Simulation summary

Co2AlGe (space group P4/mmm) | PBEsol+DMFT | theoretical band gap: 0.00 eV
NbO (space group Pm-3m), at 5 GPa | DFT-HSE06 | theoretical band gap: 0.00 eV; vs experiment: NbO (Pm-3m) at ambient pressure: band gap = 0 eV (a metal, no gap)
ZnTiF6 (space group P-1) | DD-r²SCANH | theoretical band gap: 9.41 eV
LuRu (space group Pm-3m) | WC | theoretical band gap: 0.00 eV
YZn2GaAl (space group Imm2) | HSE12+SOC | theoretical band gap: 0.00 eV
InGaZnO4 (space group Imma) | optB88-vdW+U | theoretical band gap: 1.83 eV; vs experiment: InGaZnO4 (R-3m): band gap = 3.5 eV (single crystal)
Cs3Au2I (space group P4/mmm) | DFT (LDA) | theoretical band gap: 1.54 eV
TiCuAl2 (space group R3m) | HISS | theoretical band gap: 0.00 eV
AgRb2GaF6 (space group P-3m1) | ωB97X | theoretical band gap: 9.94 eV
KNa4CuO2Se (space group P4/mmm) | HSEsol | theoretical band gap: 2.73 eV
BaPt2Al2 (space group I4/mmm) | HSE12 | theoretical band gap: 0.00 eV
AlScIn2N4 (space group Cmmm) | DFT-PBEsol | theoretical band gap: 1.06 eV
Y2ZnSi (space group Amm2), on the lattice of Y2ZnAl | HSE12 | theoretical band gap: 0.00 eV
K2HgSnSe4 (space group I-42m), at 2 GPa | DFT-HSE06 | theoretical band gap: 2.37 eV; vs experiment: K2HgSnSe4 (tetragonal) at ambient pressure: band gap = 2.01 eV
CdZnSSe (space group P3m1) | DFT-HSE06 | theoretical band gap: 1.89 eV; vs experiment: Cd0.5Zn0.5S0.5Se0.5 (wurtzite, P63mc): band gap = 2.45 eV (film, 300 K, optical transmission)
HfSiGe2O8 (space group Cmmm) | DFT-HSE06 | theoretical band gap: 4.29 eV
Ca2LaTaO6 (space group R-3), on the lattice of Sr2LaTaO6 | DD-RSH-CAM+SOC | theoretical band gap: 6.44 eV
AlZn (space group I4_1/amd) | SG4 | theoretical band gap: 0.00 eV
Ca2NiN2 (space group I4/mmm) | PBE0 | theoretical band gap: 3.21 eV
FrPdS2 (space group Cmcm) | DFT-HSE06 | theoretical band gap: 0.00 eV
2H-TaS2, +3% [11-20] uniaxial strain | rVV10 | theoretical band gap: 0.00 eV
ZnSe (space group P3m1), on the lattice of ZnS | RS-DDH | theoretical band gap: 3.10 eV; vs experiment: unstrained ZnSe (zincblende, F-43m): band gap = 2.67 eV
YAl2 (space group P6/mmm), +2% isotropic strain within the (0001) plane | DFT-r2SCAN | theoretical band gap: 0.00 eV; vs experiment: unstrained YAl2 (Fd-3m): band gap = 0 eV (a metal, no gap)
CdZn4Se4Te (space group Imm2) | PBE0 | theoretical band gap: 2.21 eV
Li2TiF6 (space group P-31m) | DFT-HSE06 | theoretical band gap: 6.95 eV
MgGa2GeN4 (space group I-42m), -1% uniaxial strain along [001] | BEEF-vdW | theoretical band gap: 1.98 eV
Sc4HfCd (space group P4/mmm) | DFT-PBEsol | theoretical band gap: 0.00 eV
RbBrF2 (space group R-3m), -2.25% biaxial strain in the (0001) plane | HISS | theoretical band gap: 5.41 eV
SrCd2Bi2 (space group P-3m1) | DFT-HSE06 | theoretical band gap: 0.00 eV
MgAg2SiS4 (space group I-4) | HISS | theoretical band gap: 3.51 eV
Ba3In2O6 (space group I4/mmm), +2% [110] uniaxial strain | DFT-PBEsol | theoretical band gap: 0.90 eV; vs experiment: unstrained Ba3In2O6 (tetragonal, I4/mmm): band gap = 2.8 eV (powder)
Na2ThAs2 (space group P-3m1), +1.2% isotropic strain within the (11-20) plane | DFT-r2SCAN | theoretical band gap: 1.60 eV